Computed values

[r2SCAN] Ag2Au8NbTa [P4/mmm], +0.75% uniaxial strain parallel to [001]: density of states within about 0.4 eV of the Fermi level = 0.444 states/eV per atom
[RPA@r2SCAN] NbSn [R-3m]: formation energy = 0.0 eV per atom
[PBEsol] BaO6SrTi2 [P4/mmm], +1.6% biaxial strain parallel to (001), zero out-of-plane strain: calculated smallest direct gap = 1.948 eV; vs experimental value: BaO6SrTi2 (alloy, Pm-3m): smallest direct gap = 3.96 eV (film, optical transmittance)
[MACE-MPA-0 (machine-learned potential)] Au6CuAl2 [C2/m] (remark: without LO-TO splitting): highest zone-center phonon = 268 cm⁻¹
[HSE06] CaNb2Se6 [C2/m]: calculated smallest direct gap = 1.242 eV
[PBEsol] Ca2CdO3 [P-3m1]: elastic Debye temperature = 497.3 K
[M08-SO] Mg2GaSbN4 [Pmc21]: calculated band gap = 4.6 eV
[PBEsol] In2N4ScY [Pmm2], fixed ScGa2YN4 cell: calculated band gap = 1.1 eV